Calculated properties

DFT (PBEsol) predicts that the (11-20) surface of Cd2NF [R-3m] (6.9 Å film) has a mean distance to the nearest neighbour of 2.257 Å, a distance between the film's outermost nuclei of 5.077 Å and a shortest distance between two atoms of 2.173 Å. DFT (PBE) predicts that ordered W₀.₅Mo₀.₅O₃ [P4mm, #99] has a computed widest gap near the Fermi level of 0.236 eV and a computed gap between filled and empty levels of 0.236 eV. r2SCAN meta-GGA predicts that Ge substituting for Si (next to 2 Ni, 4 Pt and 5 Si) in PtNiSi2 [Pm] (16.7% Ge) has a density of states within about 0.4 eV of the Fermi level of 0.279 states/eV per atom. DFT (PBEsol) gives the (100) surface of GeSi5 [I-4m2] (7.7 Å film, hydrogen-capped) an ionization potential of 4.7 eV. HSE06@PBE gives the (1 0 0) facet of stishovite (O₂Si) [P4₂/mnm, #136] (12.7 Å film) an electron affinity of 3.4 eV. In experiments on O2Si (amorphous), the electron affinity is 0.9 eV (300 K, approximate). DFT (PBE) gives IrO₄Ti [I4̄m2, #119] a lattice constant a of 3.864 Å, a lattice constant c of 9.876 Å, a density of 6.849 g/cm³, a mean distance to the nearest neighbour of 1.980 Å and a shortest distance between two atoms of 1.976 Å. DFT (PBE) predicts that BInP₂ [R3m, #160] has a formation energy of 0.2 eV per atom. HSEsol gives a neutral S vacancy defect in a sheet of SSeW (36-atom cell) (remark: doubtful) an electron affinity of 4.3 eV. HSE06 hybrid DFT predicts that the (110) surface of Pb2SnSe2Te [I4/mmm] (12.2 Å film) (remark: doubtful: the step to a band edge, which was taken from another method's bands, may not hold here) has a computed band gap of 0.6 eV. DFT (PBEsol) gives a (1 1 0)-oriented B₂CoMnNi₂ surface [Fmm2, #42] (3.6 Å film) a mean distance to the nearest neighbour of 1.956 Å, a distance between the film's outermost nuclei of 2.489 Å and a shortest distance between two atoms of 1.827 Å. PET-OMAD-S (machine-learned potential) predicts that AsHg₂I [R3m, #160] has a formation energy of -0.1 eV per atom. r2SCAN meta-GGA gives AsCl₅Mg₄ [P6̄2m, #189] a mean electron effective mass of 0.32 electron masses. DFT (PBE) predicts that a neutral Mn-on-Si antisite in MoMn2Si [Fm-3m] (32-atom cell) has a density of states within about 0.4 eV of the Fermi level of 0.575 states/eV per atom, a spin polarisation near the Fermi level of 13.23 %, a net spin moment of the cell of 1.374 μB and a largest spin moment on one atom of 1.732 μB. DFT-LDA gives a sheet of AsBrTa [R3m, #160] (1 layer) (remark: doubtful) a work function of 3.9 eV. DFT (PBEsol) gives a (112̄0)-oriented Al₂NP surface [P3m1, #156] (6.9 Å film) a surface energy of 0.5 J/m². DFT (PBEsol) gives a (112̄0)-oriented ordered Ga₀.₅Al₀.₅Sb surface [R3m, #160] (4.3 Å film) a mean distance to the nearest neighbour of 2.613 Å, a distance between the film's outermost nuclei of 2.788 Å and a shortest distance between two atoms of 2.601 Å. DFT (PBEsol) gives a (112̄0)-oriented CuPt-ordered Ga₀.₅Al₀.₅As surface [R3m, #160] (12.0 Å film) a mean distance to the nearest neighbour of 2.448 Å, a distance between the film's outermost nuclei of 10.55 Å and a shortest distance between two atoms of 2.428 Å. PET-OMat-S (machine-learned potential) predicts that cubic CTa has a bulk modulus of 323 GPa. As measured, it has a bulk modulus of 344 GPa (room-temperature experiment of Brown et al. 1966). PBEsol+D3 gives Al₄B₂NP₅ [P1, #1] (remark: doubtful: it includes the strain energy of another functional's geometry) a formation energy of -0.5 eV per atom. DFT (PBE) gives a (1 1 0)-oriented Hg₂LaMg surface [Fm3̄m, #225] (5.3 Å film) a computed band gap of 0.0 eV. DFT (PBEsol) predicts that pyrite FeS₂ (remark: doubtful: it includes the strain energy of another functional's geometry) has a formation energy of -0.7 eV per atom. In experiments on it, the formation enthalpy is -178.2 kJ/mol. DFT (PBEsol) predicts that a neutral Ge-on-Si antisite (next to 4 C) in Ge2SiC [P3m1] (32-atom cell, from the pure elements) has a formation energy of 0.6 eV. TPSS predicts that a (112̄0)-oriented wurtzite TeZn surface (8.7 Å film) has an electron affinity of 3.2 eV. Experimentally, TeZn (F-43m) has an electron affinity of 3.5 eV (300 K). PET-OMat-S (machine-learned potential) gives B replacing Si in 3C-CSi [F4̄3m, #216] (1 in 16) a substitution energy of 2.1 eV.